First-principles data

Task: estimate the r2SCAN meta-GGA result for BaYCuMnO5 (P4/nmm).
Answer: formation enthalpy -2.53 eV atom⁻¹

Task: estimate the r2SCAN meta-GGA result for Nb3Mo2Re3 intermetallic (R32, no. 155).
Answer: formation enthalpy -0.07 eV atom⁻¹

Q: What does r2SCAN meta-GGA give for strontium manganese zinc germanide (SrMnZnGe2) (I-4m2, no. 119)?
A: The formation enthalpy is -0.47 eV atom⁻¹.

Q: What does r2SCAN meta-GGA give for niobium iridium tin antimonide (NbIr2Sn2Sb) (P3m1, no. 156)?
A: The formation enthalpy is -0.43 eV atom⁻¹.

Task: estimate the r²SCAN+U+rVV10 result for cadmium manganese tungsten iodide (CdMnWI7) (C2/m, no. 12).
Answer: formation enthalpy -0.56 eV atom⁻¹

Q: What does DFT (PBE) give for sodium copper niobium sulfide (NaCu2NbS4) (Ama2, no. 40)?
A: The formation enthalpy is -0.77 eV atom⁻¹.

Q: What does DFT (PBE) give for antiperovskite Dy3InN?
A: The formation enthalpy is -1.00 eV atom⁻¹.

Task: estimate the HSE06+D3 result for I-Cu2WSe4.
Answer: formation enthalpy -0.27 eV atom⁻¹

Task: estimate the DFT (PBE) result for NbRuSi (Ima2).
Answer: formation enthalpy -0.67 eV atom⁻¹

Q: What does DFT (PBE) give for Al8 C3 N4 (R-3m, no. 166)?
A: The formation enthalpy is -0.67 eV atom⁻¹.

Task: estimate the r²SCAN+U result for calcium iron oxide (Ca7Fe2O9) (Cm, no. 8).
Answer: formation enthalpy -2.85 eV atom⁻¹

Task: estimate the r2SCAN meta-GGA result for calcium manganese telluride (Ca4MnTe5) (R-3m, no. 166).
Answer: formation enthalpy -1.62 eV atom⁻¹

Q: What does DFT (PBE) give for titanium iron silicide (TiFe5Si4) (Immm, no. 71)?
A: The formation enthalpy is -0.58 eV atom⁻¹.

Q: What does r²SCAN+U give for Ge1 O2 (I41/amd, no. 141) (no spin)?
A: The formation enthalpy is -1.83 eV atom⁻¹.
Experiment gives Ge1 O2 (amorphous) a formation enthalpy of -128.4 kcal/mol, or -1.856 eV/atom (298 K).

Q: What does DFT (PBE) give for anti-CdI2-type Ag2O?
A: The formation enthalpy is 0.04 eV atom⁻¹.
As measured, Ag2O (Pn-3m) has a formation enthalpy of -31 kJ/mol (298 K, Kubaschewski thermochemical tables).

Q: What does r2SCAN meta-GGA give for calcium titanium oxide (CaTiO3) (R3c, no. 161)?
A: The formation enthalpy is -3.44 eV atom⁻¹.
In the lab, CaTiO3 (Pnma) shows a formation enthalpy of -1660.6 kJ/mol (298 K).

Task: estimate the DFT (PBE) result for Ni11P2 (C2/m).
Answer: formation enthalpy -0.24 eV atom⁻¹

Task: estimate the DFT (PBE) result for LiGa4 (I4/m).
Answer: formation enthalpy -0.13 eV atom⁻¹

Q: What does r2SCAN meta-GGA give for Ca2CoRuO6 (P21/c)?
A: The formation enthalpy is -2.09 eV atom⁻¹.

Task: estimate the DFT (PBE) result for MgTa3Ru2Pt2 intermetallic (P4/nmm, no. 129).
Answer: formation enthalpy -0.40 eV atom⁻¹

Task: estimate the r2SCAN meta-GGA result for Li2Mg3Sn2 intermetallic (Ibam, no. 72).
Answer: formation enthalpy -0.32 eV atom⁻¹

Task: estimate the r2SCAN meta-GGA result for NbFe4Al5 intermetallic (Cmmm, no. 65).
Answer: formation enthalpy -0.25 eV atom⁻¹

Task: estimate the r²SCAN+rVV10 result for Bi1 O6 Pb2 Sb1 (R3, no. 146).
Answer: formation enthalpy -1.41 eV atom⁻¹

Task: estimate the r2SCAN meta-GGA result for Ag2HgSF2 (Cmcm).
Answer: formation enthalpy -0.87 eV atom⁻¹

Q: What does DFT (PBE) give for Li2ScCu2Al (P3m1) (no spin)?
A: The formation enthalpy is -0.25 eV atom⁻¹.

Task: estimate the r²SCANh result for Ge-II.
Answer: formation enthalpy 0.40 eV atom⁻¹

Task: estimate the r²SCAN+rVV10 result for potassium zinc telluride (K2ZnTe2) (Ibam, no. 72).
Answer: formation enthalpy -1.03 eV atom⁻¹

Task: estimate the DFT (PBE) result for sodium aluminum hydride (NaAlH4) (P-43m, no. 215).
Answer: formation enthalpy -0.09 eV atom⁻¹
Experimentally, NaAlH4 (I41/a) has a formation enthalpy of -27 kcal/mol (298 K, crystalline).

Task: estimate the r²SCAN+rVV10 result for B11 O10 S7 Si2 (P-1, no. 2).
Answer: formation enthalpy -1.66 eV atom⁻¹

Task: estimate the r2SCAN meta-GGA result for Rb2CuO2 (I4/mmm).
Answer: formation enthalpy -1.12 eV atom⁻¹

Q: What does r2SCAN meta-GGA give for vanadium oxide (V2O5) (Cm, no. 8) (no spin)?
A: The formation enthalpy is -2.37 eV atom⁻¹.
As measured, V2O5 (Pmmn) has a formation enthalpy of -370.6 kcal/mol (298.15 K).

Task: estimate the r2SCAN meta-GGA result for rubidium lutetium cadmium fluoride (RbLuCdF6) (Imma, no. 74).
Answer: formation enthalpy -3.37 eV atom⁻¹